* silicon carbide (space group Imm2): SOGGA calculated energy gap 0.00 eV; vs observed: SiC (phase not stated): band gap 3.26 eV
* LaFeSnN (space group P4/nmm), spins ferromagnetic: DFT-HSE06 calculated energy gap 0.00 eV
* GaAl7Sb2As6 (space group Pm): DD-r2SCANH calculated energy gap 1.56 eV
* ScAg2O4 (space group I4_1/a): mBEEF calculated energy gap 0.00 eV
* Co2Al (space group P6_3/mmc), fixed Pd2Al cell: BEEF-vdW calculated energy gap 0.00 eV
* ZrTi3O8 (space group Pm): DFT-HSE06 calculated energy gap 4.16 eV
* manganese disulfide (space group R-3m): DFT-r2SCAN calculated energy gap 0.47 eV; vs observed: MnS2 (Pa-3): band gap 2.0 eV (approximate value quoted from Zhou et al.)
* In2Ga4Te3S3 (space group Cm), applied [010]–[001] shear of +4.5%: HSE06+D3(BJ) calculated energy gap 1.86 eV
* Rh5GaP (space group P4/mmm): DFT-HSE06 calculated energy gap 0.00 eV
* InAl3BN5 (space group Cm): DFT-HSE06 calculated energy gap 3.49 eV
* LaPdCuZn (space group R3m), -1% biaxial strain in the (0001) plane: WC calculated energy gap 0.00 eV
* VCo6Ge (space group P4/mmm), (001) biaxial strain, ε = -1.5%: optB88-vdW calculated energy gap 0.00 eV
* Ga2Al4N5P (space group P3m1): HSE12 calculated energy gap 0.00 eV
* MgMnCoPt (space group F-43m): DFT-HSE06 calculated energy gap 0.00 eV
* TaTi2Si3C6 (space group P3m1): DFT-HSE06 calculated energy gap 0.00 eV
* In2TaNbO8 (space group P2), (010) biaxial strain, ε = +2.4%: HSE06@PBE calculated energy gap 5.06 eV
* In3Al2P2N2As (space group Pm), +1% uniaxial strain along [001]: HSEsol calculated energy gap 0.00 eV
* Mg2CdI6 (space group C2/m): DFT (LDA) calculated energy gap 2.33 eV
* Bi2YS4Cl (space group C2/m), at 1 gigapascals: M06-HF calculated energy gap 6.89 eV
* HfTi7O16 (space group P1), +1% uniaxial strain parallel to [001]: HSEsol calculated energy gap 3.87 eV
* VRuPd2 (space group P4/mmm): DFT-HSE06 calculated energy gap 0.00 eV
* CaSbAsO6 (space group P312): DFT-HSE06 calculated energy gap 5.10 eV
* Nb3TiC2Sn2 (space group P3m1): HISS calculated energy gap 0.00 eV
* MoSn2 (space group Fddd): SG4 calculated energy gap 0.00 eV